Calculated properties

Formula	Symmetry	System	Method	Result	experiment
Ga2Al3BN6	R3	-	WC	calculated lowest direct bandgap 3.396 eV	-
Mg2Zn2Se3Te	P3m1	-	HSE06	calculated lowest direct bandgap 1.689 eV	-
tetragonal BaMoS4	I41/a, no. 88	-	HSE06	calculated lowest direct bandgap 1.964 eV	-
Tl2Cu2ZrSe4	C2/m	-	HSE06	calculated lowest direct bandgap 0.826 eV	-
wolframite InNbO4	-	+1.5% uniaxial deformation along [010], cell otherwise fixed	evGW@r2SCAN	calculated lowest direct bandgap 5.464 eV; median photon energy of the optical transitions 9.463 eV	-
Li6PO5Br	F-43m	+1% biaxial strain in the (001) plane	HSE06	calculated lowest direct bandgap 7.014 eV; strain-induced change in total energy 0.632 meV per atom; average of the two in-plane principal stresses (tension taken as positive) 1.174 GPa	-
Ga7AlTe2Se6	P3m1	-	r2SCAN0	calculated lowest direct bandgap 2.551 eV	-
pseudobrookite MgTi2O5	-	ε_biax = +0.8% in the (010) plane	PBEsol	calculated lowest direct bandgap 2.841 eV	unstrained MgTi2O5 (pseudobrookite, Cmcm): band gap = 3.4 eV
NaLiZnS2	P3m1	-	HSE06	calculated lowest direct bandgap 3.062 eV; hole eff. mass (directional harmonic avg.) 0.763 m₀	NaLiZnS2 (alloy, P-3m1): band gap = 3.41 eV (UV-Vis transmission)
Al4CO4	Cmc21	+1% uniaxial strain along [100], other dimensions held	v2-sregTM	calculated lowest direct bandgap 3.933 eV	-
AuTaF6	R-3	-	PBE0	calculated lowest direct bandgap 4.658 eV	-
tetragonal Nb2Co2SiGe	P-4m2, no. 115	+2.4% uniaxial deformation along [001], cell otherwise fixed	WC	calculated lowest direct bandgap 1.209 eV	-
NaAgZnSnS4	I-4	+2% biaxial strain in the (100) plane	HSE06	calculated lowest direct bandgap 2.029 eV; strain-induced change in total energy 2.935 meV per atom; average of the two in-plane principal stresses (tension taken as positive) 0.874 GPa	-
monoclinic C4H10Cl2N10Zn	C2/c, no. 15	ε_biax = +3.6% in the (001) plane	MS1	calculated lowest direct bandgap 4.798 eV	-
tetragonal Al4SnSiTe2	I-4, no. 82	ε_biax = -1% in the (001) plane	HSE06	calculated lowest direct bandgap 1.571 eV; strain-induced change in total energy 1.511 meV per atom; average of the two in-plane principal stresses (tension taken as positive) -0.867 GPa	-
C16H16N2S4	P-1	at 2 GPa	HSE06+D3	calculated lowest direct bandgap 2.805 eV	-
cubic LiLuNiGe	F-43m, no. 216	-	HSE06	calculated lowest direct bandgap 1.195 eV; hole eff. mass (directional harmonic avg.) 0.218 m₀	-
monoclinic Mg5HgO6	C2/m, no. 12	-	HSE06	calculated lowest direct bandgap 3.420 eV	-
Zn6TiO8	Fm-3m	-	B1WC	calculated lowest direct bandgap 2.881 eV	-
Hf2PtSe3Te3	Cm	+1.6% uniaxial strain along [100], other dimensions held	HSE06+D3	calculated lowest direct bandgap 0.923 eV; strain-induced change in total energy 0.435 meV per atom; uniaxial stress (+ tensile, − compressive) 0.360 GPa	-
InAl3As2P2	P3m1	-	LDA	calculated lowest direct bandgap 1.579 eV	-
monoclinic CdBH5	C2/c, no. 15	ε_biax = -1.5% in the (001) plane	DD-PBE0	calculated lowest direct bandgap 4.316 eV	-
Hg3S2Se	R3m	-	HSE12s	calculated lowest direct bandgap 0.166 eV	-
rhombohedral CdS	R3m, no. 160	-	r2SCANh	calculated lowest direct bandgap 2.174 eV	CdS (P63mc): band gap = 2.4 eV (bulk)